r2SCAN meta-GGA gives Ir₄V₄C₃ (space group R3̄m) (treated as non-magnetic) a cell volume per atom of 11.3 A^3/atom.

r2SCAN meta-GGA gives Ag₆MgLi₃ (space group P2₁/m) a cell volume per atom of 16.4 A^3/atom.

r2SCAN meta-GGA gives Al₂RuCo (space group P4/mmm) a cell volume per atom of 12.4 A^3/atom.

vdW-DF-cx gives NbTe₅ (space group Cmcm) a cell volume per atom of 30.0 A^3/atom.

DFT (PBEsol) predicts that AlTi₄C₃ (space group P6₃/mmc) has a cell volume per atom of 11.8 A^3/atom.

r2SCAN meta-GGA gives MnN₂O₆ (space group Pa3̄) a cell volume per atom of 12.4 A^3/atom. In experiments on MnN2O6 (Pa-3), the volume is 11.85 Å³/atom (diffraction).

r2SCAN meta-GGA gives Be₂Pt₂Tb (space group P4/nmm) a cell volume per atom of 15.1 A^3/atom.

r2SCAN+U+rVV10 gives CuAs₂O₆ (space group C2/m) a cell volume per atom of 9.8 A^3/atom.

r2SCANh predicts that Bi₆Y₁₇LuO₃₆ (space group P1) has a cell volume per atom of 15.4 A^3/atom.

HSE06+D3 gives CuHgInTe3 (space group Cm) a cell volume per atom of 30.4 A^3/atom.

HSEsol gives BaCdS2 (space group Pnma) a cell volume per atom of 26.3 A^3/atom. Measurements on it find a volume of 26.38 Å³/atom (diffraction).

r2SCAN meta-GGA predicts that ZrTi2O (space group Cmmm) has a cell volume per atom of 14.8 A^3/atom.

r2SCAN meta-GGA predicts that Cr₅W₃ (space group Amm2) has a cell volume per atom of 13.9 A^3/atom.

r2SCAN+rVV10 predicts that Hf₂SiAsTe₂ (space group P4̄m2) has a cell volume per atom of 22.9 A^3/atom.

r2SCAN meta-GGA gives AlZnHf (space group Imma) a cell volume per atom of 16.5 A^3/atom.

r2SCAN meta-GGA predicts that Ta2V3Os (space group R-3m) has a cell volume per atom of 15.1 A^3/atom.

r2SCAN+rVV10 predicts that VTe (space group P4/nmm) has a cell volume per atom of 25.4 A^3/atom. In the lab, VTe (P63/mmc) shows a volume of 20.61 Å³/atom (diffraction).

r2SCANh predicts that ordered Mg₀.₅Hg₀.₅SiP₂ (space group I4̄) has a cell volume per atom of 20.9 A^3/atom.

r2SCAN meta-GGA gives Zn₇Nb₆ (space group R3̄m) a cell volume per atom of 15.4 A^3/atom.

DFT (PBEsol) gives Ga₈Ag₃Y₃ (space group Immm) a cell volume per atom of 18.3 A^3/atom.

DFT (PBEsol) predicts that Mo3Al2Si4 (space group C2) has a cell volume per atom of 13.8 A^3/atom.

r2SCAN+rVV10 gives ordered Sn₀.₅Ge₀.₅O₂ (space group P4̄2₁m) a cell volume per atom of 10.6 A^3/atom.

r2SCAN+rVV10 predicts that MgBa₂Cl₆ (space group P2₁2₁2₁) has a cell volume per atom of 29.0 A^3/atom.

PBE0 predicts that Sc₇AgB₂₄O₄₈ (space group C2) has a cell volume per atom of 11.6 A^3/atom.